Calculated properties

monoclinic AlGaO$_3$; MACE-MPA-0+D3(BJ) (machine-learned potential); mean atomic volume 10.0 Å³ per atom
TaWMo$_2$Se$_8$ (P$\bar{6}$m2); PBE+D3(BJ); mean atomic volume 20.2 Å³ per atom
Ca$_2$OsH$_6$ (Fm$\bar{3}$m); PBEsol; mean atomic volume 10.2 Å³ per atom
Mg$_2$ZnPd (Fm$\bar{3}$m); PBE; mean atomic volume 16.8 Å³ per atom
cubic FeBiO$_3$; LDA (remark: doubtful); mean atomic volume 10.8 Å³ per atom; vs experimental value: FeBiO3 (R3c): volume 12.40 Å³/atom (10 K, diffraction)
GeBiSbTe4 (P2/m), ε_biax = +3% in the (100) plane; PBE; mean atomic volume 32.0 Å³ per atom
HfTiC$_2$ (P4/mmm); r2SCAN; mean atomic volume 11.4 Å³ per atom
GeMoO$_5$ (Pmn2$_1$), uniaxially strained by +1.5% along [010]; PET-OMat-S (machine-learned potential); mean atomic volume 12.8 Å³ per atom
MgZnO2 (R-3m), -0.5% uniaxial strain along [11-20]; PBEsol; mean atomic volume 9.5 Å³ per atom
AgCd (Pm-3m); WC; mean atomic volume 18.2 Å³ per atom; vs experimental value: volume 18.46 Å³/atom (diffraction)
NiCO3 (R-3c), +1% biaxial strain in the (0001) plane; SevenNet-0 (machine-learned potential); mean atomic volume 9.3 Å³ per atom; vs experimental value: unstrained NiCO3 (R-3c): volume 9.05 Å³/atom (diffraction)
MgYAuPb (F$\bar{4}$3m), (001) plane strained biaxially by +2%; MS2; mean atomic volume 23.2 Å³ per atom
TaVN$_2$ (P$\bar{6}$m2); PBEsol; mean atomic volume 9.6 Å³ per atom
Ta$_2$Co (I4/mcm); PBE; mean atomic volume 15.6 Å³ per atom; vs experimental value: volume 15.49 Å³/atom (diffraction)
SnVGe2 (P-4m2); MACE-MPA-0 (machine-learned potential); mean atomic volume 26.6 Å³ per atom
BiNbC$_2$ (P6$_3$mc), under 1 GPa pressure; PET-OMAD-S+D3(BJ) (machine-learned potential); mean atomic volume 17.2 Å³ per atom